HSE06 hybrid DFT run on Cu3Au-type Ni3In (311), 5.6 Å thick layer finished: computed band gap = 0.0 eV; vs expt.: bulk Ni3In (P63/mmc): band gap 0 eV (a metal, no gap)
r2SCAN+D3(BJ) run on monoclinic Sc3ZrO6 (space group P21/m, #11), Br_O (site 2 of 6), 1/24 substitution finished: density of states within about 0.4 eV of the Fermi level = 0.110 states/eV per atom
HSE06 hybrid DFT run on tetragonal CaRh2GaGe (100) (space group P4/nmm, #129), 8.3 Å thick layer (remark: doubtful: it includes the strain energy of another functional's geometry) finished: surface energy = 1.3 J/m2
HSE06 hybrid DFT run on Ba6Ni5O15 (space group R32), Pd substituting for Ni (site 2 of 3), 1 in 5 (remark: doubtful: it includes the strain energy of another functional's geometry) finished: substitution energy = 1.1 eV
N12 run on ScSiTe3 (space group P-31m) (remark: doubtful) finished: mean electronic relative permittivity = 10.80, long-wavelength refractive index (mean over directions) = 3.286
MS-PBEl run on monoclinic Hf2Zr2S5O (space group Cm, #8) (remark: doubtful: it includes the strain energy of another functional's geometry) finished: energy of mixing from HfZrS3 and HfZrO3 in the C2/m structure = 29.23 meV/atom
r2SCAN+SOC run on NaZr2AsTe2 (space group R-3m), Hf substituting for Zr, 1 in 8 finished: density of states within about 0.4 eV of the Fermi level = 0.293 states/eV per atom
r2SCAN+SOC run on tetragonal LaAu2Zn2 (100) (space group I4/mmm, #139), 6.1 Å thick layer finished: work function = 3.6 eV
r2SCAN meta-GGA run on orthorhombic Sc6Zn5Si (010) (space group Cmmm, #65), 14.0 Å thick layer finished: surface energy = 1.5 J/m2
HISS run on monoclinic CuAu2Te4 (space group C2/m, #12), V_Cu^{0}, supercell size: 28 atoms finished: density of states within about 0.4 eV of the Fermi level = 0.412 states/eV per atom
DFT (PBEsol) run on trigonal BaMgBiH (11-20) (space group P3m1, #156), 12.0 Å thick layer finished: ionization energy = 4.2 eV
HSE06 hybrid DFT run on Au3InSnBi (space group R3), neutral Bi interstitial, 24-atom cell, from the pure elements (remark: doubtful: it includes the strain energy of another functional's geometry) finished: defect formation energy = 0.1 eV
PET-OMat-S (machine-learned potential) run on cubic ScTaRuIr (space group F-43m, #216), V_Ta^{0}, 32-atom supercell, referenced to the pure elements finished: defect formation energy = 1.1 eV
HSE06 hybrid DFT run on monoclinic Y2CuAl3 (010) (space group Cm, #8), 11.1 Å thick layer finished: computed band gap = 0.0 eV
optB88-vdW run on hexagonal WRh3 (space group P63/mmc, #194), Mg_W, 1/6 substitution (remark: doubtful: it includes the strain energy of another functional's geometry) finished: substitution energy = -0.1 eV
DFT (PBEsol) run on monoclinic Cu2HgSnSSe3 (space group Cm, #8), Ge_Sn, 1/4 substitution finished: substitution energy = 0.2 eV
PET-MAD-S 1.6 (machine-learned potential) run on orthorhombic AgCuIn2Te2S2 (space group Fmm2, #42) finished: bulk modulus = 52 GPa
DFT-LDA run on orthorhombic AgCu (001) (space group Cmmm, #65), 6.9 Å thick layer finished: work function = 4.3 eV
DFT (PBEsol) run on tetragonal ZrV5Ir2 (space group P-4m2, #115) finished: density of states within about 0.4 eV of the Fermi level = 0.842 states/eV per atom
vdW-DF-cx run on monoclinic indium niobate (InNbO4) (space group P2/c, #13), Ni_In, 1/4 substitution finished: computed gap between filled and empty levels = 0.043 eV
vdW-DF2 run on tetragonal NiCu3 (space group I4/mmm, #139), V_Ni^{0}, supercell size: 32 atoms finished: density of states within about 0.4 eV of the Fermi level = 0.498 states/eV per atom
HSE06 hybrid DFT run on orthorhombic Cd2HgSSe2 (100) (space group Cmc21, #36), 12.8 Å thick layer finished: surface energy = 0.3 J/m2
r2SCAN meta-GGA run on tetragonal HfRh2Zn (space group P4/mmm, #123), C_i^{0}, 32-atom supercell, referenced to the pure elements finished: defect formation energy = 3.1 eV
r2SCAN meta-GGA run on Ta3WMn2, slab cut parallel to the (101) plane, parent-cubic {310} orientation, with a thickness of about 12 Å finished: density of states within about 0.2 eV of the Fermi level = 0.562 states/eV per atom, spin polarisation near the Fermi level = 6.77 %, largest spin moment on one atom = 4.121 μB
r2SCAN meta-GGA run on TiRuSi (space group Pnma), neutral Ti vacancy, 24-atom cell finished: mean outward shift of the defect site's first shell of neighbours = -0.020 Å, largest shift of a host atom = 0.109 Å
rVV10 run on trigonal ZrPt3Se5Te3 (space group P3m1, #156), I_Se (site 5 of 5), 1/15 substitution finished: substitution energy = 0.1 eV
WC run on rhombohedral RuCo6 (space group R-3m, #166), Fe_Co (site 3 of 3), 16.7% Fe doping finished: density of states within about 0.4 eV of the Fermi level = 1.328 states/eV per atom, spin polarisation near the Fermi level = -31.80 %, net spin moment of the cell = 9.735 μB, largest spin moment on one atom = 2.392 μB
AM05 run on hexagonal CaC6 (space group P63/mmc, #194), Zr_Ca, 1/8 substitution (remark: doubtful: it includes the strain energy of another functional's geometry) finished: substitution energy = 1.1 eV
HSE06 hybrid DFT run on vacancy-ordered double perovskite potassium hexachlorotitanate (space group Fm-3m, #225), Cu_i^{0}, supercell size: 36 atoms finished: computed widest gap near the Fermi level = 1.507 eV, net spin moment of the cell = 1 μB
r2SCAN meta-GGA run on NiAs-type AlP (space group P63/mmc), (11-20) surface, 10.7 Å film finished: surface energy = 1.0 J/m2
DFT (PBEsol) run on Sr2HfSnO6 (space group P21/c), neutral Sr vacancy, 40-atom cell finished: computed widest gap near the Fermi level = 4.073 eV, computed gap between filled and empty levels = 0.000 eV
DFT-LDA run on monoclinic Ga5Al3N6P2 (space group Cm, #8) finished: density of states within about 0.4 eV of the Fermi level = 0.036 states/eV per atom